Q: What does HSE06+D3(BJ) give for monoclinic HfSnZrSe5Te (space group Cm) (remark: doubtful: it includes the strain energy of another functional's geometry)?
A: The ΔH_f is -1.04 eV per atom.

Q: What does r²SCAN give for cubic Ga4P3N (space group Pm-3m)?
A: The crystal density is 5.300 g/cc, the average distance from each atom to its closest neighbor is 2.472 Å, the a-axis lattice constant is 4.944 Å, the avg. distance from N to its 6 NNs is 2.472 Å and the avg. distance from P to its 6 NNs is 2.472 Å.

Q: What does r2SCAN-L give for tetragonal TiIrRhIn (space group I-4m2)?
A: The volume per atom is 15.8 Å³ per atom.

Q: What does r²SCAN give for tetragonal VNb2Pt (space group P42/mmc)?
A: The crystal density is 11.01 g/cc, the average distance from each atom to its closest neighbor is 2.600 Å, the a-axis lattice constant is 5.086 Å, the unit cell dimension c is 5.037 Å and the mean bond length between the V site and its 14 nearest neighbours is 2.946 Å.

Task: estimate the MACE-MPA-0+D3(BJ) (machine-learned potential) result for triclinic CsLiSnBr5Cl (space group P1).
Answer: ΔH_f -1.45 eV per atom

Task: estimate the MACE-MPA-0 (machine-learned potential) result for trigonal Al4N3P (space group P3m1).
Answer: elastic constant C44 71.65 GPa, Poisson's ratio (Voigt–Reuss–Hill average) 0.288, H_V (empirical estimate) 11.08 GPa, v_L (polycrystal) 9.163 km s⁻¹, isotropic aggregate V_S 5.003 km s⁻¹ and Debye temperature from elastic constants 709.9 K

Q: What does r²SCAN give for hexagonal LaPdPb (space group P63mc) (remark: without LO-TO splitting)?
A: The ω_max(Γ) is 145 cm^-1.

Task: estimate the MACE-MPA-0 (machine-learned potential) result for monoclinic MgCuInTeS2 (space group Cm).
Answer: ΔH_f -0.67 eV per atom

Task: estimate the evGW0@r2SCAN result for trigonal InCdGaF6 (space group P312) (+3.6% (0001) biaxial strain, out-of-plane dimension fixed).
Answer: calculated band-gap energy 6.13 eV

Task: estimate the GGA-PBEsol result for tetragonal Be4CdTe5 (space group I-4m2) (remark: without LO-TO splitting).
Answer: ω_max(Γ) 516 cm^-1

Q: What does GGA-PBEsol give for rhombohedral Pb3CdSnS5 (space group R3m) (-1% strain applied along the [0001] axis)?
A: The wavenumber of the lowest-lying optical phonon at the Brillouin zone centre (negative if imaginary) is 36.39 cm^-1.

Q: What does LDA give for tetragonal HfZrCN (space group P4/mmm)?
A: The wavenumber of the lowest-lying optical phonon at the Brillouin zone centre (negative if imaginary) is 190.6 cm^-1.

Q: What does SevenNet-l3i5 (machine-learned potential) give for orthorhombic PbSnSeS (space group Pmm2) (+3% (100) biaxial strain, out-of-plane dimension fixed)?
A: The strain energy per atom is 13.29 meV/atom and the average in-plane stress (tensile positive) is 2.324 GPa.

Q: What does r²SCAN give for trigonal In2B2PSb3 (space group P3m1)?
A: The crystal density is 5.654 g/cc, the average distance from each atom to its closest neighbor is 2.326 Å, the a-axis lattice constant is 3.986 Å, the unit cell dimension c is 13.82 Å and the mean bond length between the B site and its 4 nearest neighbours is 2.343 Å.

In the lab, GaTe (P63/mmc) shows a highest zone-centre phonon of 287 cm⁻¹ (by Raman spectroscopy, on a film).
Q: What does rVV10 give for hexagonal GaTe (space group P63/mmc) (remark: without LO-TO splitting)?
A: The ω_max(Γ) is 265 cm^-1.

Q: What does r²SCAN give for tetragonal ZrAgAu (space group I4mm)?
A: The crystal density is 11.68 g/cc, the average distance from each atom to its closest neighbor is 2.891 Å, the a-axis lattice constant is 3.564 Å, the unit cell dimension c is 8.865 Å and the mean bond length between the Zr site and its 10 nearest neighbours is 2.934 Å.